DFT results

Crystal	Symmetry	measured	Theory	E_f [eV per atom]
cubic Li₂S	-	formation enthalpy -106.7 kcal/mol (298 K)	revPBE+D3	-1.49
Ba2InSbSe5	Cmc21	-	r2SCAN, corrected for spin-orbit coupling	-1.39
cubic perovskite BaIrO₃	-	-	HSEsol	-1.61
potassium iron oxide (KFeO₂)	Pbca	formation enthalpy -691 kJ/mol (298 K, thermochemical tables)	vdW-DF-cx	-1.60